Calculated properties

K3SI (space group R3)
functional: GGA-PBE
wavenumber of the lowest-lying optical phonon at the Brillouin zone centre (negative if imaginary): 27.42 cm⁻¹
direction-averaged optical dielectric constant: 2.853
direction-averaged n(0): 1.689

MgHgF3 (space group Pm-3m)
functional: GGA-PBEsol
a-axis lattice constant: 3.991 Å
theoretical density: 7.364 g/cc
⟨d$_{NN}$⟩: 2.161 Å

TaOsAgZn (space group No. 99), under 8 GPa
functional: GGA-PBEsol
V/N: 14.9 Å³/atom

Ti2GaAl (space group Cmmm)
functional: GGA-PBE
a-axis lattice constant: 5.613 Å
lattice parameter b: 8.066 Å
c: 2.820 Å
theoretical density: 5.006 g/cc
⟨d$_{NN}$⟩: 2.806 Å

SrMgSe$_{2}$ (space group No. 166)
functional: GGA-PBE
wavenumber of the lowest-lying optical phonon at the Brillouin zone centre (negative if imaginary): 108.5 cm⁻¹

PbSiP2 (space group R3m), at 1 GPa
functional: r²SCAN
calculated bandgap: 0.28 eV

SnGeSSe (space group No. 11), ε$_{biax}$ = -1.5% in the (001) plane, all other strains zero
functional: HSE06@PBE
calculated bandgap: 0.69 eV

K$_{2}$TaBiO$_{6}$ (space group No. 123)
functional: GGA-PBEsol
electronic DOS in a window of about ±0.2 eV centered on the Fermi energy: 0.246 states/eV per atom
Hill shear modulus: 98.90 GPa
E$_{Hill}$: 236.7 GPa
Poisson's ratio (Voigt–Reuss–Hill average): 0.197
longitudinal acoustic velocity (polycrystalline average): 6.166 km s⁻¹
v$_{t}$ (polycrystal): 3.789 km s⁻¹

TaVO$_{5}$ (space group No. 11), [100], [010] shear strain component = +1.2%
functional: PBE+D3(BJ)
remark: doubtful: the cell may not be fully relaxed
directionally averaged hole effective mass (harmonic mean): 2.632 mₑ
strain energy per atom: 0.350 meV atom⁻¹
tangential stress: 0.767 GPa

Nb$_{3}$AsP$_{2}$ (space group No. 9)
functional: PET-OMat-S (machine-learned potential)
bulk modulus B$_{0}$: 175 GPa

Sn$_{3}$Ge$_{6}$Si (space group No. 160)
functional: MACE-MPA-0 (machine-learned potential)
bulk modulus B$_{0}$: 60 GPa

defect chalcopyrite HgAl$_{2}$Se$_{4}$
functional: GGA-PBEsol
calculated minimum direct band gap: 1.457 eV

Ta$_{3}$W$_{2}$C$_{5}$ (space group No. 12)
functional: r²SCAN
V/N: 10.9 Å³/atom

NbMoSe$_{3}$Te (space group No. 156)
functional: PBE+D3(BJ)
electronic DOS in a window of about ±0.2 eV centered on the Fermi energy: 0.677 states/eV per atom

TiMo$_{2}$VS$_{8}$ (space group No. 187)
functional: PBE+D3(BJ)
electronic DOS in a window of about ±0.4 eV centered on the Fermi energy: 0.255 states/eV per atom
spin polarization P close to the Fermi level: -9.39 %
largest single-site spin moment (m$_{max}$): 0.764 Bohr magnetons

HfTi2VS8 (space group Pmmm)
functional: HSE
largest single-site spin moment (m$_{max}$): 1.424 Bohr magnetons

CoCu3 (space group P4/mmm)
functional: DFT-LDA
E$_{f}$: 0.10 eV per atom

AlSb, +3% isotropic strain within the (001) plane
functional: SCAN
remark: without LO-TO splitting
highest Γ-point phonon frequency: 309 cm⁻¹
experiment: unstrained AlSb (F-43m): highest zone-centre phonon = 319 cm⁻¹ (infrared reststrahlen reflectivity)

rock-salt SnAs, [110], [001] shear strain component = +2.4%
functional: GGA-PBEsol
remark: doubtful
electronic DOS in a window of about ±0.2 eV centered on the Fermi energy: 0.332 states/eV per atom

PbSe, two-dimensional crystal
functional: GGA-PBEsol
wavenumber of the lowest-lying optical phonon at the Brillouin zone centre (negative if imaginary): 34.77 cm⁻¹

Li$_{2}$InPb (space group No. 225), +1% isotropic strain within the (001) plane
functional: GGA-PBE
V/N: 21.6 Å³/atom

GaAuSb (space group No. 129)
functional: GGA-PBEsol
V/N: 23.2 Å³/atom

TiSnS4 (space group Imma)
functional: PET-OMAD-S (machine-learned potential)
E$_{f}$: -0.84 eV per atom

PtP$_{2}$SnSe$_{6}$ (space group No. 5), -1% uniaxial deformation along [001]
functional: GGA-PBE
directionally averaged hole effective mass (harmonic mean): 2.546 mₑ